Simulation summary

Within DFT (PBE), the (110) face of cubic ZnSe (8.1-Å-thick slab) is found to have an IP of 5.73 eV. When it is measured, the ionisation energy is 6.82 eV ((110) face).